Computed values

## CoFe, thin film exposing the (11-20) face, with a thickness of about 9 Å
r2SCAN+rVV10 results
remark: doubtful: a missing or small moment may come from starting with too little spin, or none
work function: 4.55 eV

## tetragonal MnFeNi2(100) surface [#119], 3.5 Å thick film
DFT (PBEsol) results
remark: not the ground state
work function: 4.16 eV

## orthorhombic Cs2PbSnI3Cl3 [#47]
DFT (PBEsol) results
remark: doubtful: it includes the strain energy of another functional's geometry
alloy formation enthalpy from the P4/mmm parent compounds Cs2PbSnCl6 and Cs2PbSnI6: 33.37 meV atom⁻¹

## trigonal ordered In0.25Ga0.75S [#156], neutral vacancy on the S sublattice (V_S) (site 2 of 4), 32-atom supercell
HSE06@PBE results
calculated largest spacing between adjacent energy levels near the Fermi level: 0.831 eV
calculated HOMO-LUMO energy gap ΔEHL: 0.831 eV

## alpha-LiGaO2(11-20) surface [#166], 8.7 Å thick film
DFT (PBEsol) results
ionization potential (IP): 5.99 eV

## trigonal InAlNSb [#156], neutral Sb-on-Al antisite (Sb_Al), 36-atom supercell
DFT (PBE) results
mean radial displacement of the defect's first coordination shell (positive outward): -0.052 angstrom
largest displacement magnitude among host-lattice atoms: 0.292 angstrom

## SnSiO4 [Cmmm]
DFT (PBEsol) results
calculated direct band gap: 1.788 eV

## β-NiH(001) surface, 7.4 Å thick film
BLYP results
specific surface energy: 0.95 J/m^2

## 15R-ZnS [R3m], (11-20) surface, 7.6 Å film
PBEsol+D3(BJ) results
calculated direct band gap: 2.628 eV
observed: bulk ZnS (F-43m): band gap 3.7 eV (295 K, optical transmission)

## rhombohedral LaYAl2O6 [#155], neutral vacancy on the Al sublattice (V_Al), supercell size: 40 atoms, reference: pure elements
DFT (PBE) results
defect formation energy: 11.50 eV

## BiSbS3, substitutional Sn on the Bi site (Sn_Bi) in a sheet, substitution level 1/4
LAK results
ionization potential (IP): 5.67 eV

## AlP [I-4m2], Pb substituting for Al, under -0.8% of biaxial strain in the (001) plane, 6.25% Pb
r2SCAN meta-GGA results
total magnetic moment per cell: 0.942 Bohr magnetons
maximum spin magnetic moment on a single atom: 0.085 Bohr magnetons

## Si3H, substitutional Al on the Si site (Al_Si) (site 2 of 3) in a sheet, substitution level 1/24
DFT (PBEsol) results
remark: doubtful
work function: 4.80 eV

## rhombohedral PtCoOSe(11-20) surface [#160], 4.7 Å thick film
PET-OMAD-S (machine-learned potential) results
specific surface energy: 0.88 J/m^2

## SrSiN2 [P21/c], (010) surface, 7.3 Å film
DFT (PBEsol) results
⟨dNN⟩: 1.889 angstrom
slab thickness between the outermost nuclei: 5.846 angstrom
smallest interatomic separation: 1.641 angstrom

## monoclinic WReS2Te2 [#6], two-dimensional crystal, number of layers: 2
PBE+D3(BJ) results
⟨dNN⟩: 2.491 angstrom
thickness d from the bottommost to the topmost atom: 10.84 angstrom
average layer spacing d_avg: 6.881 angstrom

## Cu3Sn [P63/mmc]
r2SCAN+D3(BJ) results
electronic density of states near the Fermi level (within about 0.4 eV): 0.253 states/eV per atom

## monoclinic Al6P3As2Sb(100) surface [#5], 6.0 Å thick film
DFT (PBEsol) results
⟨dNN⟩: 2.392 angstrom
slab thickness between the outermost nuclei: 4.574 angstrom
smallest interatomic separation: 2.340 angstrom

## MgZnO2 [Cm], (010) surface, 8.3 Å film
DFT-LDA results
ionization potential (IP): 6.06 eV

## HfO2, thin film exposing the (001) face, with a thickness of about 8 Å
RPBE results
electron affinity χ: 1.88 eV

## orthorhombic In3PAsSb(100) surface [#44], 10.9 Å thick film
DFT (PBE) results
calculated direct band gap: 0.488 eV

## monoclinic ordered Mg0.25Cd0.25Zn0.5O [#6]
SevenNet-0+D3(BJ) (machine-learned potential) results
G_VRH: 32.08 GPa
E_VRH: 88.54 GPa

## rhombohedral K4ZnAs2 [#166], neutral Li at an interstitial site (Li_i), 28-atom supercell
HSEsol results
calculated largest spacing between adjacent energy levels near the Fermi level: 0.855 eV
calculated HOMO-LUMO energy gap ΔEHL: 0.000 eV
maximum spin magnetic moment on a single atom: 0.014 Bohr magnetons

## HfNBr [Pmmn]
HSE06@PBE results
calculated direct band gap: 3.338 eV